DFT results

FeSi-type CrSi by B3LYP → m_spin(Cr) 2.90 μ_B
spinel Cr2HgSe4 by vdW-DF2 → m_spin(Cr) 2.92 μ_B [lab value: ordered moment = 3 μB (for Cr, 2 K, saturation magnetization per Cr ion)]
tetragonal B3Cr5 in I4/mcm, No. 140 by revPBE+D3 → m_spin(Cr) 0.00 μ_B
bcc Cr by r²SCAN+rVV10 → m_spin(Cr) 2.44 μ_B [lab value: ordered moment = 0.59 μB (bcc, spin-density-wave antiferromagnet, for Cr)]